{"compound": "zinc blende gallium nitride", "system": "ε_biax = +3% in the (001) plane, all other strains zero", "expt.": "unstrained GaN (F-43m): highest zone-centre phonon 552 cm⁻¹", "method": "DFT-PBEsol", "remark": "without LO-TO splitting", "highest phonon wavenumber at q = 0 (without LO–TO splitting) [cm^-1]": 492}
{"compound": "intermetallic Mg₁₀TlPb", "space_group": "C2", "method": "PET-MAD-S 1.6 (machine-learned potential)", "remark": "without LO-TO splitting", "highest phonon wavenumber at q = 0 (without LO–TO splitting) [cm^-1]": 246}
{"compound": "Ir2P", "space_group": "Fm-3m", "method": "DFT-PBE", "remark": "without LO-TO splitting", "highest phonon wavenumber at q = 0 (without LO–TO splitting) [cm^-1]": 316}
{"compound": "Ru2PtNiAl4", "space_group": "P4/mmm", "method": "MACE-MPA-0 (machine-learned potential)", "remark": "without LO-TO splitting", "highest phonon wavenumber at q = 0 (without LO–TO splitting) [cm^-1]": 373}
{"compound": "magnesium zinc oxide (Mg₆ZnO₇)", "space_group": "C2/m", "method": "rigid-ion Morse (force field)", "remark": "without LO-TO splitting", "highest phonon wavenumber at q = 0 (without LO–TO splitting) [cm^-1]": 688}
{"compound": "hexagonal vanadium diboride", "method": "BLYP", "remark": "without LO-TO splitting", "highest phonon wavenumber at q = 0 (without LO–TO splitting) [cm^-1]": 866}
{"compound": "rubidium lanthanum tin oxide (RbLaSn₂O₆)", "space_group": "P4/mmm", "method": "DFT-PBE", "remark": "without LO-TO splitting", "highest phonon wavenumber at q = 0 (without LO–TO splitting) [cm^-1]": 678}
{"compound": "Li6BiAs", "space_group": "P4/mmm", "method": "MACE-MPA-0 (machine-learned potential)", "remark": "without LO-TO splitting", "highest phonon wavenumber at q = 0 (without LO–TO splitting) [cm^-1]": 401}
{"compound": "ordered Sn₀.₂₅Ge₀.₇₅Te", "space_group": "C2/m", "method": "MACE-MPA-0 (machine-learned potential)", "remark": "without LO-TO splitting", "highest phonon wavenumber at q = 0 (without LO–TO splitting) [cm^-1]": 154}
{"compound": "magnesium tantalum niobium oxide (MgTaNbO₆)", "space_group": "P4₂nm", "system": "ε_biax = +2.25% in the (001) plane", "method": "DFT-PBEsol", "remark": "without LO-TO splitting", "highest phonon wavenumber at q = 0 (without LO–TO splitting) [cm^-1]": 835}
{"compound": "tetragonal LaC2", "space_group": "I4/mmm", "system": "at 6 GPa", "method": "SevenNet-0 (machine-learned potential)", "remark": "without LO-TO splitting", "highest phonon wavenumber at q = 0 (without LO–TO splitting) [cm^-1]": 1674}
{"compound": "O'3-NaNiO2", "space_group": "C2/m", "method": "MACE-MPA-0 (machine-learned potential)", "remark": "without LO-TO splitting", "highest phonon wavenumber at q = 0 (without LO–TO splitting) [cm^-1]": 486}